- ordered AlAs0.75Sb0.25 (space group P3m1), neutral Al self-interstitial, 64-atom cell, chemical potentials of the pure elements: rMS-RPBEl (remark: doubtful: it includes the strain energy of another functional's geometry) energy of formation 2.81 eV
- (001) CsHgBrI2 surface (space group P21/m), 8.2 Å thin film: GW (G₀W₀@PBEsol) theoretical E_g (direct) 4.748 eV
- (100) Ti3GaN surface (space group P4/mbm), 11.3 Å thin film: r²SCAN+SOC density of electronic states g(E) within roughly 0.2 eV on either side of the Fermi level 0.910 states/eV per atom
- Ni2In5Au3Ag2 (space group Imm2): PET-OMat-S (machine-learned potential) highest phonon frequency at q = 0 for the cell used in the calculation 188.1 cm-1
- digallium pentatelluride (space group I4/m), Al dopant on a Ga site, 1 out of 16: sX-LDA theoretical largest spacing between adjacent energy levels near the Fermi level 1.330 eV, theoretical occupied-unoccupied gap 1.330 eV [observed: Ga2Te5 (I4/m): smallest direct gap 1.36 eV (film, optical absorption corrected for scattering)]
- Y2RuAgC (space group P4/mmm), Cd dopant on an Ag site, 1 out of 6: r²SCAN substitution energy -0.24 eV
- beta-MgMoO4 (space group C2/m), Cu substituting for Mg (site 1 of 2), 1 in 4: r²SCAN total spin moment per cell 1 Bohr magnetons, highest spin magnetic moment among all atomic sites 0.722 Bohr magnetons
- (11-20) ordered Ba0.5Ca0.5As surface (space group P-6m2), 14.2 Å thin film: HSE06 E_vac − E_CBM 2.71 eV